DFT results

Within TPSSh, Cd$_{5}$MgSe$_{4}$Te$_{2}$ (space group P3m1) is found to have a calculated VBM–CBM gap of 1.05 eV.
Within HSEsol, Bi2O3 (space group P-421c) (+1% biaxial strain in the (001) plane) is found to have a calculated VBM–CBM gap of 2.58 eV. Experimentally, Bi2O3 (P-421c) has an optical gap of 2.27 eV (from a Tauc plot for an indirect gap, at an unstated temperature, by diffuse reflectance, on a powder).
Within LDA+SOC, CaAu$_{4}$In$_{2}$ (space group I4/mmm) (under biaxial strain of -3% in the (100) plane) is found to have a calculated VBM–CBM gap of 0.00 eV.
AuAsS (space group Pca2$_{1}$) (under biaxial strain of -1.5% in the (001) plane) was studied in HSE06+D3, where its calculated VBM–CBM gap equals 0.88 eV.
CdSc2SnO6 (space group R3) (-1% uniaxial strain along [0001]) was studied in r2SCANh, where its calculated VBM–CBM gap equals 4.10 eV.
Within HSE, Mg$_{8}$TiSi$_{3}$O$_{16}$ (space group Pm) is found to have a calculated VBM–CBM gap of 6.47 eV.
Mn$_{4}$NO (space group I4$_{1}$md) was studied in GGA-PBEsol (remark: not the ground state), where its calculated VBM–CBM gap equals 0.00 eV.
Ruddlesden-Popper K$_{3}$Zn$_{2}$F$_{7}$ was studied in DD-RSH-CAM, where its calculated VBM–CBM gap equals 11.01 eV.
CAsF5N2OSe2 (space group P2_1/c) (in the unit cell of CAsF5N2OS2) was studied in HISS, where its calculated VBM–CBM gap equals 3.48 eV.
Within HSE, FeBiO4 (space group I41/a) (at 1.5 GPa) (remark: doubtful: the run may have ended in a false, metastable or unconverged electronic or spin state) is found to have a calculated VBM–CBM gap of 0.00 eV.
Sn$_{2}$PtS$_{6}$ (space group P$\bar{3}$m1) was studied in r2SCAN+rVV10, where its calculated VBM–CBM gap equals 1.09 eV.
Y$_{3}$NbO$_{7}$ (space group Cmcm) (under biaxial strain of +0.8% in the (001) plane) was studied in GW (G0W0 from r2SCAN), where its calculated VBM–CBM gap equals 4.77 eV.
V$_{3}$Cr$_{3}$Ge$_{2}$ (space group R32) (under biaxial strain of +1.6% in the (0001) plane) was studied in OFR2, where its calculated VBM–CBM gap equals 0.00 eV.
ordered ZrIn$_{0.5}$Al$_{0.375}$Ga$_{0.125}$ (space group I4/mmm) was studied in r²SCAN, where its calculated VBM–CBM gap equals 0.00 eV.
ordered Mg$_{6}$ZnIn$_{1.5}$Ga$_{0.5}$ (space group P$\bar{6}$) (under biaxial strain of +1% in the (10$\bar{1}$0) plane) was studied in HSE, where its calculated VBM–CBM gap equals 0.00 eV.
B$_{8}$N$_{2}$AsP$_{3}$Sb$_{2}$ (space group C2) was studied in GW (G0W0 from HSE06), where its calculated VBM–CBM gap equals 2.13 eV.
Within r²SCAN, Fe2AlB2 (space group Cmmm) (+1.6% biaxial strain in the (001) plane) is found to have a calculated VBM–CBM gap of 0.00 eV. Experiment gives unstrained Fe2AlB2 (Cmmm) a band gap of 0 eV (metallic, no gap).
Fe$_{3}$Sn (space group P6$_{3}$/mmc) (uniaxial strain ε = +0.5% along [1$\bar{1}$00]) was studied in GGA-PBEsol, where its calculated VBM–CBM gap equals 0.00 eV.
PbSn$_{2}$S$_{3}$ (space group P$\bar{3}$m1) was studied in HSE, where its calculated VBM–CBM gap equals 0.00 eV.
Within DFT-LDA, Pb$_{2}$SnS$_{3}$ (space group Pmmn) (under biaxial strain of +1% in the (001) plane) is found to have a calculated VBM–CBM gap of 0.63 eV.
Within GGA-PBEsol, MoAu$_{2}$ (space group Immm) is found to have a calculated VBM–CBM gap of 0.00 eV.
Within HSE, UReB$_{3}$ (space group P6$_{3}$/mmc) (uniaxial strain ε = +1.6% along [11$\bar{2}$0]) is found to have a calculated VBM–CBM gap of 0.00 eV.
Within HISS, ordered Hf$_{0.5}$Ti$_{0.5}$WSi (space group Amm2) is found to have a calculated VBM–CBM gap of 0.00 eV.
Within TM, ordered Cd$_{0.25}$Hg$_{0.75}$S (space group P$\bar{4}$3m) (under biaxial strain of +3% in the (110) plane) is found to have a calculated VBM–CBM gap of 0.00 eV.
SrO$_{6}$Br$_{2}$ (space group C2/c) (in the BaO$_{6}$Br$_{2}$ lattice) was studied in HSE, where its calculated VBM–CBM gap equals 6.17 eV.
NiVO$_{4}$ (space group C2/m) was studied in HSE (remark: doubtful), where its calculated VBM–CBM gap equals 0.96 eV.
Within r2SCAN-L, CsKUBr6 (space group F-43m) (remark: doubtful) is found to have a calculated VBM–CBM gap of 0.00 eV.
Sc5Ge3 (space group P63/mcm) (+2.4% uniaxial strain along [1-100], other dimensions held) was studied in HSE, where its calculated VBM–CBM gap equals 0.00 eV.
AgNCO (space group R3m) was studied in GW (G0W0 from PBE), where its calculated VBM–CBM gap equals 3.52 eV.
Mg$_{2}$ScAs$_{2}$ (space group P$\bar{3}$m1) (under biaxial strain of -1% in the (10$\bar{1}$0) plane) was studied in vdW-DF-cx, where its calculated VBM–CBM gap equals 0.00 eV.
PtNi$_{7}$B$_{4}$ (space group Cmm2) was studied in HSE, where its calculated VBM–CBM gap equals 0.00 eV.
Within HSE, Co$_{5}$In$_{2}$Ni (space group R3m) (under biaxial strain of -2% in the (10$\bar{1}$0) plane) is found to have a calculated VBM–CBM gap of 0.00 eV.